Calculated properties

Task: estimate the DFT-LDA result for ZnRhSi₂ in P4/nmm, no. 129 (+4.5% [010] uniaxial strain).
Answer: atomic volume 14 Å³ per atom

Task: estimate the rVV10 result for C7H8O2Te in P-1 (at 4 GPa).
Answer: frequency of the lowest Γ-point optical mode (negative values denote imaginary frequencies) 45.65 cm⁻¹

Q: What does DFT (r2SCAN) give for L12 LaSn3 in Pm-3m?
A: The bulk modulus B is 60 GPa.
Experimentally, LaSn3 (Pm-3m) has a bulk modulus of 51.5 GPa (295 K, from elastic constants of the neutron phonon dispersion).

Task: estimate the MACE-MPA-0 (machine-learned potential) result for WNi₈ in I4/mmm, no. 139.
Answer: Voigt–Reuss–Hill shear modulus 94.94 GPa, Young's modulus (Voigt–Reuss–Hill average) 247.7 GPa, elastic constant C11 354.8 GPa, elastic constant C12 94.50 GPa, elastic constant C13 174.0 GPa and elastic constant C33 308.1 GPa

Task: estimate the DFT (PBEsol) result for 2H-cuprous chromite (magnetic ordering: 90° spiral).
Answer: magnetization M 0.0 μB/atom

Task: estimate the DFT (r2SCAN) result for PrCoSi in P4/nmm, no. 129 (remark: doubtful).
Answer: formation energy from the elements -0.8 eV per atom

Task: estimate the SevenNet-l3i5 (machine-learned potential) result for Fe₅PtPd₃Ni in P4mm, no. 99.
Answer: elastic constant C44 62.00 GPa, VRH Poisson's ratio 0.335, polycrystalline longitudinal elastic wave velocity vl 4.346 km s⁻¹, polycrystalline shear wave velocity 2.166 km s⁻¹ and θD from elastic constants 303.2 K

Q: What does hybrid DFT (HSE06) give for NiCu₆ in C2/m, no. 12 (-1.5% [010] uniaxial strain)?
A: The D(E) averaged from about 0.2 eV below to about 0.2 eV above EF is 0.289 states/eV per atom, the strain energy per atom is 0.877 meV/atom and the axial stress under uniaxial loading (tensile positive) is -1.772 GPa.

Q: What does PBEsol0 give for TlAlW₂O₈ in P3̄m1, no. 164?
A: The calculated smallest direct gap is 7.000 eV and the median optical excitation energy is 10.30 eV.

Q: What does DFT (r2SCAN) give for wurtzite-derived Zn₂PN₃?
A: The calculated band gap Eg is 3.2 eV.
Experiment gives Zn2PN3 (Cmc21) a band gap of 4.2 eV (powder, N K-edge X-ray emission and absorption spectroscopy).

Task: estimate the DFT (PBEsol) result for HfTiPt10 in C2/m.
Answer: atomic volume 15 Å³ per atom

Task: estimate the DFT (PBEsol) result for NaTlAs in C2/m, no. 12.
Answer: D(E) averaged from about 0.2 eV below to about 0.2 eV above EF 0.353 states/eV per atom

Q: What does DFT (r2SCAN) give for LaCoGaSi in Cmcm, no. 63?
A: The D(E) averaged from about 0.2 eV below to about 0.2 eV above EF is 0.801 states/eV per atom.

Q: What does evGW0@r²SCAN give for beta-quartz germania in P6₂22, no. 180?
A: The calculated smallest direct gap is 7.088 eV.
Experiment gives GeO2 (rutile, P42/mnm) a band gap of 4.68 eV (10 K, optical absorption).

Q: What does DFT (r2SCAN) give for LaBiAl2O6 in P4/mmm?
A: The atomic volume is 11 Å³ per atom.

Q: What does rVV10 give for monoclinic benzene (C₆H₆)?
A: The atomic volume is 9 Å³ per atom.
In experiments on it, the volume is 8.37 Å³/atom (120 K, diffraction).

Q: What does r²SCAN+D3(BJ)-ATM give for Ta₂MoWSi₂C₆ in Cm, no. 8 (biaxially strained by +2.4% in the (001) plane, cell otherwise fixed)?
A: The D(E) averaged from about 0.4 eV below to about 0.4 eV above EF is 0.396 states/eV per atom, the strain energy per atom is 22.70 meV/atom and the half-trace of the in-plane stress tensor (compression negative) is 11.76 GPa.

Task: estimate the DFT (PBEsol) result for Na4Ga4As3P in P1.
Answer: formation energy from the elements -0.4 eV per atom

Task: estimate the v2-sregTM result for SrFe₂Se₄ in I4/m, no. 87 ((001) biaxial strain, ε = +2.4%).
Answer: magnetization M 0.7 μB/atom

Q: What does DFT (PBEsol) give for FeCo3Ni3 in P63/m (-2.4% biaxial strain in the (0001) plane)?
A: The atomic volume is 10 Å³ per atom.

Q: What does HSE06@PBE give for Tl3AsSe3 in R3m (+2.25% uniaxial strain along [1-100])?
A: The calculated smallest direct gap is 1.027 eV.
As measured, unstrained Tl3AsSe3 (R3m) has a band gap of 1.3 eV.

Q: What does DFT (PBEsol) give for NaBiS₂ (sodium bismuth sulfide) in R3̄m, no. 166 (initial space group R3̄m)?
A: The cell parameter a is 4.013 Å, the c is 20.16 Å, the ρ_calc is 5.244 g/cm^3, the average nearest-neighbor distance is 2.841 Å and the d_min(Bi–any atom) is 2.819 Å.

Q: What does hybrid DFT (HSE06) give for Cu₂SnSiP₄ in I4̄, no. 82?
A: The D(E) averaged from about 0.2 eV below to about 0.2 eV above EF is 0.396 states/eV per atom.

Task: estimate the DFT (r2SCAN) result for PbCd₂Te₃ in P3m1, no. 156.
Answer: conduction-band effective mass 0.59 mₑ